In the lab, Sb4S3Se3 (alloy, Pnma) shows a band gap of 1.33 eV (nanostructure, optical absorption). We ran HSE06@PBE on a neutral S vacancy (site 2 of 6) in Sb4S3Se3 (Pm) (40-atom cell) and found that its calculated widest gap near the Fermi level is 1.341 eV and its calculated gap between filled and empty levels is 1.341 eV.
We ran DFT-PBEsol on a (10-10) film of SrIn<sub>2</sub> (approximately 9 Å thick, with Hg on the outermost In sites) (remark: doubtful) and found that its density of states within about 0.2 eV of the Fermi level is 0.761 states/eV per atom.